Simulation summary

LuYNi4Si4 (C2/m, #12), (001) in-plane biaxial strain of +1.5%, no out-of-plane cell relaxation by DFT (PBEsol) → DOS within ~0.2 eV of EF 0.622 states/eV per atom, E_strain 6.844 meV per atom, average in-plane normal stress (+ tensile, − compressive) 5.047 GPa
PbSi2CGe2 (Cm) by r2SCAN meta-GGA (remark: doubtful) → DOS within ~0.2 eV of EF 0.307 states/eV per atom
fcc Fe (Fm-3m) by DFT (PBEsol) (remark: not the ground state) → DOS within ~0.2 eV of EF 1.776 states/eV per atom, mean magnitude of the group velocity on the Fermi surface 3.483 10⁵ m/s, highest spin magnetic moment among all atomic sites 0.000 μ_B; vs observed: ordered moment = 0.7 μB (γ (fcc), for Fe, approximate, metastable γ-Fe at low temperature)
Sc2AgCu (P4mm, #99) by DFT (PBEsol) → DOS within ~0.2 eV of EF 1.311 states/eV per atom, mean magnitude of the group velocity on the Fermi surface 1.682 10⁵ m/s
gamma′-trinickel aluminide, pressure: 4 GPa by DFT (PBEsol) → DOS within ~0.2 eV of EF 0.897 states/eV per atom, mean magnitude of the group velocity on the Fermi surface 2.396 10⁵ m/s, degree of spin polarisation around EF -36.92 %, highest spin magnetic moment among all atomic sites 0.233 μ_B, direction-averaged Drude plasma frequency 4.450 eV, orientationally averaged ρλ figure of merit 9.348 10⁻¹⁶ Ω m²; vs observed: Ni3Al (cubic Cu3Au type (L1_2), Pm-3m) at ambient pressure: ordered moment = 0.075 μB (for Ni, magnetisation)
Cd2Bi2Te5 (P-3m1, #164), under uniaxial strain of -0.75% in the [1-100] direction by rev-vdW-DF2 (remark: doubtful) → DOS within ~0.2 eV of EF 0.095 states/eV per atom
Mo2ReS5Se, ultrathin sheet, uniaxial Δa/a0 = +2%, with a the shortest lattice vector by DFT (PBEsol) → DOS within ~0.2 eV of EF 0.453 states/eV per atom, E_strain 2.946 meV per atom, 2D uniaxial stress σ (positive in tension) 1.768 N/m
rock-salt scandium monoselenide by PW91 → DOS within ~0.2 eV of EF 0.650 states/eV per atom, mean magnitude of the group velocity on the Fermi surface 6.195 10⁵ m/s
Mg3Sb2As2P2 (Cmm2, #35) by r2SCAN meta-GGA → DOS within ~0.2 eV of EF 0.227 states/eV per atom
AuAg3In (R3m, #160), (0001) in-plane biaxial strain of +1.5%, no out-of-plane cell relaxation by WC (remark: doubtful) → DOS within ~0.2 eV of EF 0.325 states/eV per atom
FeCo2NiB4 (Pm, #6) by r2SCAN meta-GGA → DOS within ~0.2 eV of EF 0.328 states/eV per atom, degree of spin polarisation around EF -6.59 %, highest spin magnetic moment among all atomic sites 1.594 μ_B
TaNb2W4Al (P4/mmm, #123) by PBE+SOC → DOS within ~0.2 eV of EF 0.778 states/eV per atom
AgIn (P-3m1, #164), biaxially strained by +3% in the (0001) plane by DFT (PBEsol) (remark: doubtful: the k-mesh, or the interpolation on it, may be too coarse) → DOS within ~0.2 eV of EF 0.351 states/eV per atom, mean magnitude of the group velocity on the Fermi surface 9.625 10⁵ m/s
HfZrCN (R3m, #160), biaxially strained by -1.6% in the (0001) plane by DFT (PBEsol) → DOS within ~0.2 eV of EF 0.242 states/eV per atom, mean magnitude of the group velocity on the Fermi surface 8.517 10⁵ m/s, E_strain 10.88 meV per atom, average in-plane normal stress (+ tensile, − compressive) -9.162 GPa
Cd2STe (R-3m) by DFT-LDA → DOS within ~0.2 eV of EF 0.262 states/eV per atom, mean magnitude of the group velocity on the Fermi surface 5.557 10⁵ m/s, polycrystalline shear modulus in the Voigt-Reuss-Hill approximation 28.94 GPa, Young's modulus (Voigt–Reuss–Hill average) 76.55 GPa, elastic tensor component C11 107.1 GPa, elastic tensor component C12 52.87 GPa
CsCl-type RuGa, in the RuAl lattice by RPBE → DOS within ~0.2 eV of EF 0.898 states/eV per atom, mean magnitude of the group velocity on the Fermi surface 4.767 10⁵ m/s